First-principles data

monoclinic C3H5N4NaO6 in P21/c, No. 14
functional: r2SCAN+rVV10
mean atomic volume: 9.7 Å³ per atom
expt.: volume = 10.30 Å³/atom (150 K, diffraction)

monoclinic Ba6N3Se in P21/m, No. 11
functional: r2SCAN+rVV10
mean atomic volume: 31.9 Å³ per atom

monoclinic La5Cu2Au5 in C2/m, No. 12
functional: r²SCAN
mean atomic volume: 25.1 Å³ per atom

cubic Zr6GaSn in Pm-3, No. 200
functional: r²SCAN
mean atomic volume: 21.6 Å³ per atom

Pd(AsF6)2 in P-1
functional: r2SCAN+rVV10
mean atomic volume: 12.7 Å³ per atom

Mg3Ag2Zn2P4 in P-3m1
functional: r²SCAN
mean atomic volume: 18.0 Å³ per atom

orthorhombic Zr2ZnGa3 in Fmmm, No. 69
functional: r²SCAN
mean atomic volume: 17.2 Å³ per atom

rhombohedral FrNa2Cu3P2 in R-3m, No. 166
functional: r²SCAN
mean atomic volume: 23.6 Å³ per atom

tetragonal YAgPo2 in P-421m, No. 113
functional: r2SCAN+rVV10
mean atomic volume: 31.2 Å³ per atom

cubic Hf3TiN in Pm-3m, No. 221
functional: r²SCAN
mean atomic volume: 17.5 Å³ per atom

orthorhombic Ba3PdAg2 in Pnma, No. 62
functional: r²SCAN
mean atomic volume: 35.3 Å³ per atom

monoclinic Sn4As3Se in C2/m, No. 12
functional: r2SCAN+rVV10
mean atomic volume: 24.1 Å³ per atom

monoclinic La3Mg7Rh4 in C2/m, No. 12
functional: r²SCAN
mean atomic volume: 21.7 Å³ per atom

tetragonal LaMgPt2Al in I-4m2, No. 119
functional: r²SCAN
mean atomic volume: 20.3 Å³ per atom

TlCaIn2Br5 in Cmc21
functional: r2SCAN+rVV10
mean atomic volume: 35.4 Å³ per atom

orthorhombic WMoRhPt in Pmmm, No. 47
functional: r²SCAN
mean atomic volume: 14.9 Å³ per atom